First-principles data

## WO3 in Pm-3m, +0.8% biaxial strain in the (111) plane
DFT (PBEsol) results
unit-cell edge length a: 3.816 Å
density ρ: 6.929 g/cm³
average nearest-neighbor distance: 1.908 Å
distance from tungsten to the closest atom in its first coordination shell: 1.908 Å
maximum first-shell bond length around tungsten: 1.908 Å
strain perpendicular to the (111) plane: -0.952 %
measured: unstrained WO3 (P21/c): density 7.16 g/cm³ (specific gravity); unstrained WO3 (Pm-3m): a = 3.772 Å (powder)

## K3NbO8 in I-42m
DFT (r2SCAN) results
remark: doubtful
harmonic average of the effective mass of holes over crystal directions: 4.336 m_e

## AgCu2Bi in F-43m, on the lattice of AgCu2Sn
PET-OMat-S (machine-learned potential) results
remark: without LO-TO splitting
highest Γ-point phonon frequency: 147 1/cm

## ordered SrSn0.5Ge0.5F4 in P4mm
MS2 results
theoretical minimum direct band gap: 3.771 eV

## Sr2ZrSnO6 in P4/mmm
MACE-MPA-0 (machine-learned potential) results
wavenumber of the lowest-lying optical phonon at the Brillouin zone centre (negative if imaginary): -152.4 1/cm

## Cu2InScO4 in P312
MACE-MPA-0+D3(BJ) (machine-learned potential) results
compression modulus: 130 GPa

## V3Te4 in C2/m, on the lattice of V3Se4
PBE+rVV10L results
theoretical band gap: 0.0 eV

## intermetallic Rh3Co3Al2 in P-6m2
vdW-DF2 results
cell volume per atom: 14 Å^3/atom